Simulation summary

Formula; Space group; Case; Theory; Result; experiment
WSSe; P-3m1, trigonal; nanosheet, 3 ML; PBE+D3(BJ); calculated band gap 0.90 eV; WSSe (P3m1): optical gap = 1.89 eV (film, 1 layer, 4 K, reflectance contrast and photoluminescence)
Y2BiO2; I4/mmm; neutral C interstitial, under -0.75% of biaxial strain in the (001) plane (on the ordered crystal's own axes), 25-atom cell; GGA-PBE; density of states within about 0.4 eV of the Fermi level 0.233 states/eV per atom; -